DFT results

| compound | symmetry | system | theory | remark | result | observed |
|---|---|---|---|---|---|---|
| NiAs-type PtSb | P6₃/mmc | - | r2SCAN | - | volume 20.9 Å³/atom | volume = 20.20 Å³/atom (diffraction) |
| BaHgF₄ | R3̄m | - | PET-MAD-S 1.6 (machine-learned potential) | - | shear modulus (Hill average) 9.42 GPa; Young's modulus (Hill average) 27.08 GPa; elastic constant C11 78.01 GPa; elastic constant C12 72.80 GPa; elastic constant C13 59.73 GPa; elastic constant C33 104.5 GPa | - |
| Ga7P5As2 | R3m | +3% biaxial strain in the (10-10) plane | HSE06 | - | computed smallest direct gap 1.311 eV | - |
| SnSSe | - | free-standing 2D crystal | vdW-DF2 | - | ionization energy 6.55 eV | - |
| Li₂MnFeO₄ | I4̄m2 | +2% uniaxial strain along [110] | PBE | - | net magnetic moment 1.02 μB/atom | - |
| Cd₂HgF₆ | P3̄m1 | -1.5% biaxial strain in the (0001) plane | MACE-MPA-0 (machine-learned potential) | - | volume 14.2 Å³/atom | - |
| ordered NaGa₀.₅Al₀.₅O₂ | P3̄m1 | on the lattice of Cu2GaAlO4 | PBEsol | - | computed band gap 2.00 eV | - |
| Ba₃ZrSn₂O₉ | P4/mmm | - | r2SCAN | - | density 6.801 g/cm³; mean distance to the nearest neighbour 2.242 Å; lattice constant a 4.168 Å; lattice constant c 12.43 Å; mean distance from the Sn site to its 6 nearest neighbours 2.075 Å | - |
| Cs₂ZrF₄Br₂ | P4/mmm | +1% uniaxial strain along [001] | PBEsol | - | energy relative to the unstrained cell 0.186 meV/atom; uniaxial stress, positive in tension 0.168 GPa | - |
| CaCu₂O₂ | I4₁/amd | +0.75% shear strain between [110] and [001] | PET-OMAD-S (machine-learned potential) | - | energy relative to the unstrained cell 0.041 meV/atom; shear stress 0.152 GPa | - |
| ordered In₀.₇₅Ga₀.₂₅As₀.₇₅Sb₀.₂₅ | Pm | - | r2SCAN+rVV10 | doubtful: it includes the strain energy of another functional's geometry | formation energy -0.29 eV/atom | - |
| GaAl7N8 | Pmm2 | +1.5% uniaxial strain along [001] | PBEsol | - | lattice constant a 3.091 Å; lattice constant b 6.181 Å; lattice constant c 8.911 Å; density 3.616 g/cm³; mean distance to the nearest neighbour 1.899 Å; shortest distance from Ga to its first shell of neighbours 1.940 Å | - |
| TiO2 | Fm-3m | on the lattice of HfO2 | LDA | - | hole mass (harmonic mean over directions) 0.572 m_e | unstrained TiO2 (anatase, I41/amd): hole mass = 0.8 m_e (298 K) |
| NiCuSn₃ | P3m1 | - | PBE | - | formation energy 0.02 eV/atom | - |
| TaCoSi₂ | Pmmm | - | PBEsol | - | formation energy -0.31 eV/atom | - |
| Cs₂Pt₃S₂Se₂ | Fmm2 | +3% uniaxial strain along [100] | LDA | doubtful | mean electron effective mass 0.80 m_e | - |